Simulation summary

RbAu [P63/mmc] | HSE06 | computed direct gap Eg^dir 3.26 eV | computed band gap including spin-orbit coupling 3.20 eV | crystal density 4.15 g/cm^3 | decomposition energy (negative if stable) 92 meV per atom [measured: RbAu (CsCl type, Pm-3m): density 6.78 g/cm³]
Rh4CuZn5 [P4/m] | r2SCAN | computed Eg 0.0 eV
In4Se3S3 [P3m1] | r²SCAN+rVV10 | crystal density 5.11 g/cm^3 | decomposition energy (negative if stable) 16 meV per atom | atomisation energy per atom 3.50 eV per atom
MgTe [F-43m], (1 1 0) surface | r²SCAN+rVV10 | γ_surf 0.5 J/m^2
Ac2AlP3 [Pnma] | r2SCAN | crystal density 6.17 g/cm^3 | decomposition energy (negative if stable) 12 meV per atom | atomisation energy per atom 4.88 eV per atom
SrPt2O5 [P42/mnm] | r2SCAN | net magnetic moment μ 0.0 μB/atom
TaIr4Si [P21/m] | r2SCAN | shear modulus 152 GPa | elastic modulus 393 GPa
CuAu-ordered In0.5Al0.5As, Te replacing As | a hydrogen-like model (on r²SCAN+rVV10's band mass) (remark: a hydrogen-like estimate) | HSE06 depth of the defect's deepest level from the nearer band edge 0.01 eV | Te donor level below the conduction band minimum (HSE06) 0.01 eV
Zn5SbO7F [P213], ion: Mn2+ | a hybrid's calculation of manganese's light (HSE06 ΔSCF on r²SCAN+U's structure, scaled to measurement) | Mn²⁺ emission energy 2.45 eV
HfTi3C3N [P21/m] | RPBE | N adsorption energy (RPBE) -0.04 eV
LiLu2CuSe4 [P2/m] | r²SCAN+rVV10 | crystal density 6.95 g/cm^3 | atomisation energy per atom 4.83 eV per atom
TiWO4 [I41md] | r2SCAN | E_form -2.6 eV per atom
wurtzite AlN [P63mc] | GW (G0W0@r²SCAN) | computed Eg 6.4 eV [measured: band gap 6.28 eV (wurtzite, 300 K)]
NaSi6N4 [Cc] | r2SCAN | E_form -0.8 eV per atom
BaTa2O6 [Fm-3m] | r2SCAN | shear modulus 127 GPa | elastic modulus 319 GPa
LiIrAl2 [Fm-3m] | r2SCAN | net magnetic moment μ 0.0 μB/atom